DFT results

Compound  Space group  Case  experiment  Functional  Remark  Result
W2Mo  P-3m1, #164  -  -  r2SCAN meta-GGA  without LO-TO splitting  maximum zone-center phonon frequency (no LO-TO splitting) 232 1/cm
SrGaSiH  P3m1, #156  +1% biaxial strain in the (0001) plane  unstrained SrGaSiH (P3m1): volume = 19.00 Å³/atom (diffraction)  PET-MAD-S 1.6 (machine-learned potential)  -  atomic volume 19 Å³ per atom
InGa3Sb4  P-4m2, #115  -  -  DFT (PBEsol)  without LO-TO splitting  maximum zone-center phonon frequency (no LO-TO splitting) 215 1/cm
fcc Ag  -  -  volume = 16.87 Å³/atom (diffraction)  DFT (PBEsol)  -  atomic volume 17 Å³ per atom
hexagonal VB2  -  at 5 GPa  -  DFT (PBE)  -  density of states within about 0.2 eV of the Fermi energy 0.383 states/eV per atom; average vF 5.146 10⁵ m/s
GaAl3N2As2  P-4m2, #115  -  -  DFT (PBEsol)  -  theoretical density 4.272 g/cc; mean distance to the closest neighbouring atom 2.150 Å; length of lattice vector a 3.618 Å; unit-cell parameter c 9.756 Å; average distance from the N site to its 4 nearest neighbors 2.021 Å
LaRu2P2  I4/mmm, #139  -  -  r2SCAN meta-GGA  -  c-axis resistivity scaling figure of merit (ρ0λ) 9.103 10⁻¹⁶ Ω m²
Ti2AlB  P6_3/mmc, #194  on the lattice of Ti2AlC  -  WC  -  density of states within about 0.2 eV of the Fermi energy 0.750 states/eV per atom